Computed values

Compound & Symmetry & Case & measured & Functional & Remark & Mean atomic volume [A^3/atom] \\
\hline
monoclinic tungstia & P2$_{1}$/c, no. 14 & under uniaxial strain of -2% in the [010] direction & unstrained WO3 (P21/c): volume = 13.24 Å³/atom (diffraction) & GGA-PBEsol & - & 13.4 \\
HfTiN2 & C2 & -2.4% biaxial strain in the (001) plane & - & PET-MAD-S 1.6 (machine-learned potential) & - & 10.4 \\
Ga5As4Sb & Cm & - & - & PET-OMat-S (machine-learned potential) & - & 25.0 \\
Sb$_{2}$Se$_{2}$Te & R3m, no. 160 & +2% biaxial strain parallel to (0001) & unstrained Sb2Se2Te (R3m): volume = 28.79 Å³/atom (diffraction) & PBE+D3(BJ) & - & 28.3 \\
LuNi$_{5}$ & P6/mmm, no. 191 & under uniaxial strain of +1% in the [1$\bar{1}$00] direction & unstrained LuNi5 (P6/mmm): volume = 13.39 Å³/atom (diffraction) & MACE-MPA-0 (machine-learned potential) & - & 13.3 \\
Sn$_{4}$Ge$_{3}$C & P$\bar{4}$3m, no. 215 & - & - & DFT-LDA & - & 24.8 \\
SbGaN$_{2}$ & P$\bar{4}$m2, no. 115 & - & - & PET-OMat-S (machine-learned potential) & - & 15.0 \\
fluorite-type tin(IV) oxide & - & - & SnO2 (P42/mnm): volume = 11.92 Å³/atom (diffraction) & GGA-PBEsol & - & 10.9 \\
ordered Si$_{0.5}$Sn$_{0.5}$ & P$\bar{6}$m2, no. 187 & - & - & PET-OMAD-S (machine-learned potential) & - & 26.8 \\
dipotassium tritelluride (K$_{2}$Te$_{3}$) & Pnma, no. 62 & +0.75% biaxial strain parallel to (001) & unstrained K2Te3 (Pnma): volume = 38.32 Å³/atom (diffraction) & GGA-PBEsol & - & 36.4 \\
hcp elemental iron & P6$_{3}$/mmc, no. 194 & - & Fe (Im-3m): volume = 11.64 Å³/atom (10 K, diffraction) & PW91 & doubtful & 10.3 \\
α-trimagnesium diantimonide & - & - & volume = 26.18 Å³/atom (diffraction) & DFT-LDA & - & 25.4 \\
ordered In$_{0.5}$Ga$_{0.5}$N & P3m1, no. 156 & - & - & PET-OMat-S (machine-learned potential) & - & 13.9 \\
ZnTe & F-43m & +1.5% biaxial strain in the (110) plane & unstrained ZnTe (F-43m): volume = 28.22 Å³/atom (diffraction) & GGA-PBE & - & 30.1 \\
InGa$_{2}$As$_{3}$ & I$\bar{4}$m2, no. 119 & +2.4% biaxial strain parallel to (001) & - & GFN1-xTB (tight binding) & - & 25.0 \\
In2AlSb3 & I-4m2 & -0.5% biaxial strain in the (001) plane & - & r²SCAN & - & 33.0 \\